Calculated properties

PBE run on monoclinic Co2GeSi in P2_1, -0.8% biaxial strain in the (100) plane finished: energy relative to the unstrained cell = 1.583 meV/atom, mean in-plane stress, positive in tension = -2.565 GPa
B3PW91 run on trigonal In2AsSb in P3m1, at 3 GPa finished: calculated band gap = 0.00 eV [measured: InAs0.50Sb0.50 (alloy, zinc blende, F-43m): band gap = 0.11 eV (film, 5 K, magneto-infrared transmission)]
PBE run on MoS2, ultrathin sheet, +0.8% uniaxial strain in its plane, at right angles to a shortest lattice vector finished: ionization potential = 5.93 eV
PBEsol run on Ru2GeSi in P21, +1% biaxial strain in the (001) plane finished: energy relative to the unstrained cell = 2.265 meV/atom, mean in-plane stress, positive in tension = 2.675 GPa
WC run on trigonal GaBNP in P3m1 finished: calculated smallest direct gap = 0.350 eV
r²SCAN run on orthorhombic BaFe2V2O9 in Cmc2_1 finished: calculated gap between filled and empty bands at the mesh's k-points, which can be wider than the band gap (0 if under 0.1 eV) = 1.73 eV
LDA run on AuCuSn2 in R-3 finished: formation energy = -0.14 eV/atom
PBEsol run on Rh2O3(II)-type In2O3 finished: calculated smallest direct gap = 0.806 eV [measured: In2O3 (Ia-3): optical gap = 3.75 eV (direct, undoped)]